Simulation summary

We ran r2SCAN on the (201) surface plane of tetragonal MnGe2O6 (P4_2/mnm) and found that its surface energy per unit area is 1.4 J/m2.

We ran r2SCAN on trigonal ZrW2O8 (P-3m1) and found that its E_f is -2.7 eV/atom.

When hexagonal Sc3B4S (P-6m2) (spin-orbit: if heavy) is calculated with phonons alone in r²SCAN, at 300 K, the electron-phonon resistivity ρe-ph at T = 300 K is 16.62 μΩ cm and the electron mean free path λ at 300 K (r2SCAN, with any SOC correction) is 9.8 nm.

When tetragonal ordered Ta2.5Nb0.5Re2 (P4/mmm) is calculated with r2SCAN, the density is 17.51 g/cc, the decomposition energy (negative if stable) is 9 meV per atom, the atomization energy per atom is 7.98 eV/atom and the D(EF) is 0.25 per eV per atom.

When the (10-1) surface of Cs3GaO3 (P21/c) is calculated with r2SCAN (remark: perhaps lowered by a distortion), the surface energy per unit area is 0.2 J/m2.

We ran r²SCAN+rVV10 on trigonal PoTe2 (P-3m1) and found that its calculated smallest direct band-gap energy Eg,dir is 0.56 eV and its calculated E_gap with SO coupling is 0.00 eV.

When trigonal YCuZnAsP (P3m1) is calculated with r2SCAN, the density is 5.79 g/cc, the decomposition energy (negative if stable) is 25 meV per atom and the atomization energy per atom is 3.99 eV/atom.

When monoclinic Ba2Zn2BrF7 (P2_1/m) is calculated with HSE06, on the structure from r²SCAN, the ion-clamped dielectric constant from the HSE06 hybrid functional is 2.59.

When the (12-3) surface plane of monoclinic InGa2Al2Sb5 (C2) is calculated with r2SCAN, the surface energy per unit area is 0.6 J/m2.

When tetragonal HgZnBe2Te4 (P-4m2) is calculated with r2SCAN, the r2SCAN high-frequency relative permittivity is 8.32.

When tetragonal AlTaO4 (I4_1md) (temperature: 300) is calculated with r2SCAN, the c-axis phonon thermal conductivity κph at T = 300 K (Boltzmann transport equation, r²SCAN meta-GGA) is 10.32 W m-1 K-1. Experimentally, AlTaO4 (C2/m) has a thermal conductivity of 3.9 W/(m K) (polycrystal, 94.5% dense, 298 K, laser flash with DSC heat capacity).

We ran Boltzmann equation in r²SCAN on monoclinic LiLu2AgMg8S12 (C2) (temperature: 300) and found that its lattice thermal conductivity anisotropy ratio κ_max/κ_min at 300 K (BTE, r2SCAN) is 1.10 and its mean fractional phonon linewidth ⟨Γ/ω⟩ at T = 300 K from r²SCAN is 3.9 %.